DFT results

C14 HfOs2 by PBEsol → volume 16 Å³ per atom
HfZrNb2O8 [#25], (001) in-plane biaxial strain of +0.5% by PBEsol → volume 11 Å³ per atom
elemental bismuth-I, (0001) in-plane biaxial strain of -0.5% by PET-OMat-S (machine-learned potential) → volume 36 Å³ per atom [observed: unstrained Bi (R-3m): volume = 35.38 Å³/atom (diffraction)]
SnSiS4 [I-4] by PBEsol → volume 25 Å³ per atom
Bi2RuAlO6 [R-3] by PET-OMat-S (machine-learned potential) → volume 12 Å³ per atom
ordered Si0.5Ge0.375Sn0.125 [#6], (100) in-plane biaxial strain of -0.75% by PBE → volume 23 Å³ per atom
HfSn3O8 [#121] by PET-MAD-S 1.6 (machine-learned potential) → volume 11 Å³ per atom
gallium(III) antimonide (GaSb), under uniaxial strain of -3% in the [111] direction by PBEsol → volume 28 Å³ per atom
ordered Cd0.75Hg0.25Se [#160] by PBEsol → volume 28 Å³ per atom
lead(II) zirconate (PbZrO3) [#63] by PET-OMat-S+D3(BJ) (machine-learned potential) → volume 14 Å³ per atom [observed: PbZrO3 (Pbam): volume = 14.27 Å³/atom (100 K, diffraction)]
FePtNi2 [#25] by PBE → volume 13 Å³ per atom
CsO3Br [#160] by PBEsol → volume 20 Å³ per atom
Ti2NbTa2C5 [#160], (10-10) in-plane biaxial strain of +1% by PBE → volume 11 Å³ per atom
In2Ga2PSb3 [#38] by PBEsol → volume 29 Å³ per atom
YAl3N4 [P3m1] by PBE → volume 12 Å³ per atom
2H-metallic silver, (0001) in-plane biaxial strain of -3% by EAM (force field) → volume 17 Å³ per atom [observed: unstrained Ag (P63/mmc): volume = 17.81 Å³/atom (diffraction)]
ordered Zr0.25Ti0.75O2 [#8] by PW91 → volume 12 Å³ per atom
WMoO6 [Pmc21] by rVV10 → volume 13 Å³ per atom
ordered In0.4Ga0.6N [#160] by GFN1-xTB (tight binding) → volume 14 Å³ per atom
δ-TiCu [#123], under uniaxial strain of +3.6% in the [100] direction by r2SCAN → volume 14 Å³ per atom [observed: unstrained TiCu (P4/mmm): volume = 14.08 Å³/atom (diffraction)]
Cr2CoB2 [Pnma] by PBE → volume 9 Å³ per atom
Li2MnTa3O8 [#160] by SevenNet-l3i5 (machine-learned potential) → volume 12 Å³ per atom
AuNaTe4 [P2/c] by PET-MAD-S 1.6 (machine-learned potential) (remark: doubtful: it relaxed to a cell whose proportions differ from the given one's by over 8%) → volume 34 Å³ per atom
ScZnInO4 [#160], (11-20) in-plane biaxial strain of +1.5% by r2SCAN → volume 13 Å³ per atom